Calculated properties

DFT-PBEsol gives Co5GaAl4 in P4/mmm a lowest q = 0 optical phonon frequency ν_opt (minus sign if imaginary) of 101.4 1/cm.
SevenNet-0 (machine-learned potential) gives Li3TaSSe3 in R3m a formation energy per atom of -1.05 eV atom⁻¹.
DFT-PBEsol gives hexagonal Nb6HfP4 in P-6m2 a computed band gap of 0.00 eV.
DFT-PBEsol predicts that orthorhombic AgAuLa2Mg4 in Amm2 (+2.4% biaxial strain in the (010) plane) has a volume per atom of 24.6 Å3/atom.
DSH gives tetragonal SnMg2SiN4 in I-4 a computed band gap of 4.05 eV.
DFT-r2SCAN predicts that triclinic InB3SbAs3 in P1 has a bulk elastic modulus of 95 GPa.
DFT-PBEsol gives orthorhombic ordered GaP0.25As0.75 in Amm2 a formation energy per atom of -0.33 eV atom⁻¹.
LAK gives orthorhombic TaMo2TiSi4 in Pmm2 (+2.4% biaxial strain in the (100) plane, other dimensions held) (remark: doubtful) an electronic DOS in a window of about ±0.2 eV centered on the Fermi energy of 0.396 states/eV per atom.
DFT-r2SCAN gives Co2PtNiSi2 in P-4m2 an a-axis length of 3.790 Å, a cell parameter along the c axis of 5.354 Å, a ρ_calc of 9.236 g/cm³ and an average nearest-neighbour interatomic distance of 2.307 Å.
PET-OMat-S (machine-learned potential) predicts that hexagonal Ru6Ge2Si in P-62m has a G_VRH of 69.75 GPa, an isotropic Young's modulus in the Voigt–Reuss–Hill (VRH) scheme of 190.5 GPa, a c11 of 334.7 GPa, a c12 of 264.6 GPa, a c13 of 136.9 GPa and a c33 of 386.1 GPa.
DFT-HSE06 gives tetragonal LiSbO2 in P4/nmm a volume per atom of 13.5 Å3/atom.
DFT-PBEsol gives Na2Li2MgZnTe4 in Cm (+2.4% uniaxial strain along [010]) a volume per atom of 26.8 Å3/atom.
In the lab, unstrained C4H5N3O2 (P1) shows a volume of 9.69 Å³/atom (105 K, diffraction). HSE06+D3 predicts that triclinic C4H5N3O2 in P1 (+3% uniaxial strain along [100]) has a volume per atom of 9.6 Å3/atom.
WC gives orthorhombic nickel germanide an electronic DOS in a window of about ±0.2 eV centered on the Fermi energy of 0.291 states/eV per atom.
DFT-r2SCAN gives orthorhombic Mn2Hf2N in Cmmm a volume per atom of 14.8 Å3/atom.
DFT (LDA) predicts that Sc4RuCo3 in P4/mmm (remark: doubtful: it includes the strain energy of another functional's geometry) has a formation energy per atom of -0.46 eV atom⁻¹.
WC predicts that tetragonal ZrCo2Si2 in I4/mmm has an electronic DOS in a window of about ±0.2 eV centered on the Fermi energy of 0.528 states/eV per atom.
r2SCAN+D3(BJ) predicts that rhombohedral Cu3KRb2Sb2 in R-3m (remark: doubtful: it includes the strain energy of another functional's geometry) has a formation energy per atom of -0.23 eV atom⁻¹.
DFT-r2SCAN predicts that orthorhombic BiAg3Se4 in Fmm2 has an electronic DOS in a window of about ±0.4 eV centered on the Fermi energy of 0.559 states/eV per atom.
DFT-PBEsol gives In4Al3P6Sb in R3m a bulk elastic modulus of 69 GPa.
MS0 gives FeNb2S6 in Cm (-1.6% uniaxial strain along [010]) (remark: doubtful) an electron effective mass of 0.88 m₀.
DFT-HSE06 predicts that SnZn2SeTe2 in P3m1 has a computed band gap of 0.79 eV.
r2SCAN+rVV10 gives MnRu2PdCo2 in P4mm (remark: not the ground state; doubtful: it relaxed to a cell whose proportions differ from the given one's by over 8%) a net magnetization of 1.97 μB per atom.
As measured, unstrained SnBa3O (Pm-3m) has a volume of 32.34 Å³/atom (diffraction). r2SCANh+SOC gives cubic antiperovskite SnBa3O (+3% biaxial strain in the (001) plane) a volume per atom of 34.0 Å3/atom.
DFT-r2SCAN gives hexagonal ordered Mo0.5W0.5N2 in P-6m2 (+3% biaxial strain in the (11-20) plane, other dimensions held) a hole effective mass (harmonic mean over directions) of 0.450 m₀, an elastic strain energy of 48.85 meV per atom and a ⟨σ_∥⟩ (tension positive) of 25.81 GPa.
HISS gives hexagonal Ga2Co4TaSc in P-6m2 an electronic DOS in a window of about ±0.2 eV centered on the Fermi energy of 0.271 states/eV per atom, a DOS spin polarization near E_F of -29.81 % and a maximum local spin moment of 1.921 μ_B.
DFT-r2SCAN predicts that orthorhombic Cu2K4PSb in Amm2 has a G_VRH of 10.21 GPa, an isotropic Young's modulus in the Voigt–Reuss–Hill (VRH) scheme of 26.67 GPa, a VRH Poisson's ratio of 0.306, a longitudinal sound speed in the polycrystalline material of 3.446 km/s and a polycrystalline shear wave velocity of 1.822 km/s.
DFT-r2SCAN predicts that Sn8S4SeTe3 in C2/m has an a-axis length of 14.10 Å, a lattice parameter b of 4.280 Å, a cell parameter along the c axis of 14.86 Å, a ρ_calc of 5.789 g/cm³, an average nearest-neighbour interatomic distance of 2.928 Å and a ∠(a, c) of the conventional cell of 100.0 °.
rVV10 gives monoclinic Sn2NbSe2S4 in C2/m (+0.75% biaxial strain in the (001) plane) a volume per atom of 24.3 Å3/atom.
DFT-r2SCAN predicts that CuMoFe2Pt4 in P4/mmm (+1.5% biaxial strain in the (001) plane) has a net magnetization of 0.94 μB per atom.
Experimentally, C3H7NO2S (P212121) has a volume of 9.40 Å³/atom (30 K, diffraction). r2SCAN+D3(BJ) predicts that orthorhombic cysteine in P2_12_12_1 has a volume per atom of 9.3 Å3/atom.
DFT-HSE06 predicts that HfMo2Se2Te4 in P3m1 (on the lattice of TiMo2Se2Te4) has an electronic DOS in a window of about ±0.2 eV centered on the Fermi energy of 0.124 states/eV per atom.